Simulation summary

formula  space group  system  functional  atomic volume [Å³/atom]  experiment
ordered Sn₀.₂Ge₀.₇Si₀.₁  Cm  -  AM05  25  -
AgZnGa6  P4/mmm  -  DFT-PBEsol  17  -
V₂Cr₃  I4/mmm  -1% (110) biaxial strain  DFT (r2SCAN)  12  -
MgZn  Cmcm  -  MS0  18  -
Nb₄ZnAlC₂  P6̄m2  -  hybrid DFT (HSE06)  14  -
InAl₄N₃As₂  R3m  -  DFT-PBEsol  16  -
ScZrTi2P2  I4mm  -  PET-OMat-S (machine-learned potential)  17  -
SrHgSn  P6₃mc  -1% [0001] uniaxial strain  DFT-PBEsol  28  -
zincblende cadmium(II) selenide  -  +2.4% (110) biaxial strain  DFT-PBEsol  29  unstrained CdSe (P63mc): volume = 28.05 Å³/atom (diffraction)
SnGe₃S₂Se₂  R3m  under 3 GPa pressure  DFT-PBEsol  21  -
La₃Au  P4/mmm  -  r2SCAN+D4  31  -
TaMoAs₂  Imm2  -  DFT (r2SCAN)  17  -
YInS₂  R3̄m  -  MACE-MPA-0 (machine-learned potential)  26  -
AuSbO₂  P2₁/m  -  DFT-PBEsol  16  -
Zr₂AgAuZn₂  P6̄m2  under 5 GPa pressure  SOGGA  16  -
PbS₂ (lead disulfide)  I4/mcm  -  r2SCAN+SOC  24  -